First-principles data

TiO2 (P3221, no. 154) by PET-MAD-S 1.6 (machine-learned potential) => V/N 19.7 Å^3/atom; vs experiment: TiO2 (P42/mnm): volume 10.41 Å³/atom (diffraction)
ThHg2 (P63/mmc) by PBEsol => bulk modulus 91 GPa
AuMn3La2Si4 (P-4m2, no. 115) by r2SCAN (remark: doubtful) => V/N 19.0 Å^3/atom
TiZrSe4 (I-4m2, no. 119), -1.5% uniaxial strain along [100] by PBEsol => lattice parameter c 10.54 Å, ρ 5.414 g/cm3, nearest-neighbor distance averaged over all atoms 2.547 Å, shortest Ti–neighbor distance in the first coordination shell 2.525 Å, longest Ti bond length in the first coordination shell 2.595 Å, mean strain normal to the load axis 0.341 %
Zn6SSe5 (R3) by PBEsol => m_e* 0.11 m_0
Si3Ge5 (Cm, no. 8), +1.5% biaxial strain in the (001) plane by PBEsol => V/N 22.2 Å^3/atom
NiPtRu2 (P3m1, no. 156) by PBE => a 2.724 Å, lattice parameter c 8.518 Å, ρ 13.83 g/cm3, nearest-neighbor distance averaged over all atoms 2.589 Å
AgAl3 (C2/m), -1.6% biaxial strain in the (001) plane by LDA (remark: doubtful: the k-mesh, or the interpolation on it, may be too coarse) => D(E) averaged from about 0.2 eV below to about 0.2 eV above E_F 0.318 states/eV per atom
Al3YIn2N6 (Cm, no. 8), -1% biaxial strain in the (001) plane by PBEsol => hole effective mass (harmonic mean over directions) 1.317 m_0, strain-induced change in total energy 2.181 meV atom⁻¹, ⟨σ_∥⟩ (tension positive) -2.654 GPa
CoCuRu (P3m1, no. 156) by MACE-MPA-0 (machine-learned potential) => bulk modulus 195 GPa
Ru12Mo3W (Pmm2, no. 25) by LDA => calculated bandgap 0.00 eV
InSb by r2SCAN (remark: without LO-TO splitting) => maximum zone-center phonon frequency (no LO-TO splitting) 175 cm⁻¹; vs experiment: highest zone-centre phonon 179.6 cm⁻¹ (zincblende, 300 K, polarized micro-Raman)